Computed values

GGA-PBEsol predicts that rhombohedral yttrium nickel aluminum oxide Y<sub>2</sub>NiAlO<sub>6</sub> in No. 148 (-1% isotropic strain within the (0001) plane) has a mean atomic volume of 10.1 Å^3/atom. WC predicts that cubic intermetallic ErGa<sub>3</sub> in No. 221 (at 15 GPa) has a DOS within ~0.2 eV of E<sub>F</sub> of 2.043 states/eV per atom, a ⟨v<sub>F</sub>⟩ of 1.315 10⁵ m/s, an electron spin polarization in an energy window around E<sub>F</sub> of -87.93 % and a maximum site-projected spin moment of 2.513 μ_B. PET-OMAD-S+D3(BJ) (machine-learned potential) predicts that trigonal WMoS<sub>3</sub>Se in No. 156 (-2.25% isotropic strain within the (0001) plane) has a strain energy of 16.82 meV/atom and a direction-averaged in-plane stress σ<sub>ip</sub> (positive for tension) of -7.299 GPa. PET-OMat-S (machine-learned potential) gives trigonal mercury beryllium sulfide HgBeS<sub>2</sub> in No. 156 (remark: without LO-TO splitting) a highest optical phonon frequency at Γ of 580 1/cm. LDA gives tetragonal cobalt nickel cadmium carbide Co<sub>3</sub>Ni<sub>3</sub>Cd<sub>2</sub>C<sub>2</sub> in No. 99 (+1% isotropic strain within the (110) plane) a DOS within ~0.2 eV of E<sub>F</sub> of 0.744 states/eV per atom and a maximum site-projected spin moment of 0.001 μ_B. HSE06@PBE predicts that orthorhombic Cs<sub>2</sub>Ge<sub>2</sub>Br<sub>3</sub>I<sub>3</sub> in No. 47 (at 0.5 GPa) has a calculated E<sub>g</sub> (direct) of 1.022 eV. GGA-PBE predicts that orthorhombic tungsten molybdenum cobalt boride WMo<sub>2</sub>CoB<sub>3</sub> in No. 63 has a maximum site-projected spin moment of 0.000 μ_B. GGA-PBEsol gives Pt4GeSi in C2/m an a of 7.270 Å, a unit cell dimension b of 3.928 Å, a cell length c of 7.292 Å, a density ρ of 15.38 g cm⁻³, a mean distance to the closest neighbouring atom of 2.457 Å and an interaxial angle β in the conventional cell of 114.0 degrees. GW (G0W0 from PBEsol) gives tetragonal titanium oxide TiO<sub>2</sub> in No. 141 (at the lattice parameters of HfO<sub>2</sub>) a calculated E<sub>g</sub> (direct) of 3.370 eV. As measured, unstrained TiO2 (anatase, I41/amd) has a smallest direct gap of 3.98 eV (experiment quoted from earlier work). GGA-PBEsol predicts that tetragonal lanthanum lutetium oxide LaLuO<sub>3</sub> in No. 140 (remark: doubtful) has a calculated band gap of 2.93 eV. Experiment gives LaLuO3 (Pnma) an optical gap of 5.6 eV (at an unstated temperature, on a single crystal). r²SCAN+rVV10 predicts that tetragonal indium chromium fluoride In<sub>2</sub>CrF<sub>4</sub> in No. 139 has a mean atomic volume of 16.9 Å^3/atom. PW91 gives tetragonal intermetallic TiNbCo<sub>4</sub>Al<sub>2</sub> in No. 115 (remark: doubtful: the average over energy may be far from the value at the Fermi level itself, and can even change the other way) a DOS within ~0.2 eV of E<sub>F</sub> of 0.915 states/eV per atom. r²SCAN gives monoclinic silver copper germanide AgCu<sub>2</sub>Ge in No. 6 (at the lattice parameters of AgCu<sub>2</sub>Sn) a DOS within ~0.2 eV of E<sub>F</sub> of 0.284 states/eV per atom. LDA predicts that hexagonal manganese ruthenium arsenide MnRuAs in No. 189 (-3% isotropic strain within the (0001) plane) has a DOS within ~0.2 eV of E<sub>F</sub> of 0.771 states/eV per atom, an electron spin polarization in an energy window around E<sub>F</sub> of 3.32 % and a maximum site-projected spin moment of 3.305 μ_B. PET-OMat-S (machine-learned potential) predicts that Mn6IrPt in P-6m2 has a K<sub>0</sub> of 183 GPa. GGA-PBE predicts that CaCu5-type SrCu<sub>5</sub> (+4.5% isotropic strain within the (0001) plane) has a mean atomic volume of 17.2 Å^3/atom. In experiments on unstrained SrCu5 (P6/mmm), the volume is 16.21 Å³/atom (diffraction). PET-OMat-S (machine-learned potential) predicts that TiCrRu2N2 in P4mm has a mean atomic volume of 11.2 Å^3/atom. HSE06@PBE predicts that cubic antiperovskite Ca<sub>3</sub>SbN (ε_[110] = +1%, uniaxial) has a calculated band gap of 1.31 eV. optB88-vdW predicts that cubic zinc antimonide ZnSb<sub>2</sub> in No. 205 has a mean atomic volume of 25.7 Å^3/atom. GGA-PBEsol gives monoclinic GeSi<sub>5</sub>C<sub>5</sub>Sn in No. 8 (shear strain of +2.4% between the [100] and [010] directions) a mean distance to the closest neighbouring atom of 1.959 Å, a d<sub>min</sub>(C–first shell) of 1.881 Å and a largest C–ligand distance in the first coordination shell of 2.215 Å. GW (G0W0 from PBE) gives LiGaS2 in P3m1 a calculated band gap of 2.08 eV. As measured, LiGaS2 (Pna21) has an optical gap of 4.02 eV (at 80 K, from a Tauc plot of absorption, on a single crystal). rSCAN predicts that monoclinic yttrium scandium aluminum nitride YSc<sub>4</sub>AlN<sub>6</sub> in No. 8 has a harmonic mean of the directional hole effective masses of 0.368 mₑ. GGA-PBEsol predicts that monoclinic Hf<sub>3</sub>Si<sub>3</sub>N<sub>8</sub> in No. 5 has a mean bond length between the Hf site and its 4 nearest neighbours of 2.076 Å. GGA-PBEsol gives D022 VAl<sub>3</sub> in No. 139 (+2.4% isotropic strain within the (001) plane) a mean atomic volume of 15.0 Å^3/atom. WC predicts that orthorhombic intermetallic RuFe in No. 65 has a calculated band gap of 0.00 eV. GGA-PBEsol predicts that monoclinic intermetallic Ti<sub>2</sub>Mo<sub>9</sub>Cu in No. 12 (shear strain of +2.25% between the [100] and [001] directions) has a mean distance to the closest neighbouring atom of 2.651 Å, a d<sub>min</sub>(Ti–first shell) of 2.639 Å and a largest Ti–ligand distance in the first coordination shell of 3.197 Å. LDA predicts that a sheet of YCl3 (remark: doubtful) has a harmonic mean of the directional hole effective masses of 1.391 mₑ. GGA-PBEsol predicts that monoclinic W<sub>3</sub>TeO<sub>12</sub> in No. 8 (at 5 GPa) has a mean atomic volume of 13.5 Å^3/atom. GGA-PBE gives high-temperature tetragonal NbPO<sub>5</sub> (shear strain of +4.5% between the [001] and [100] directions) a harmonic mean of the directional hole effective masses of 2.181 mₑ, a strain energy of 2.823 meV/atom and a tangential stress of 1.591 GPa. PET-OMat-S (machine-learned potential) predicts that trigonal Nb<sub>2</sub>CN in No. 156 (ε_[1-100] = -3%, uniaxial) has a mean atomic volume of 13.9 Å^3/atom. SevenNet-l3i5 (machine-learned potential) predicts that rhombohedral vanadium cobalt silicide VCo<sub>3</sub>Si<sub>4</sub> in No. 146 has an elastic modulus C<sub>44</sub> of 75.34 GPa. PBE+D3(BJ) gives cubic CsPbBr3 in Pm-3m (remark: doubtful: it includes the strain energy of another functional's geometry) a ΔH<sub>f</sub> of -1.49 eV/atom.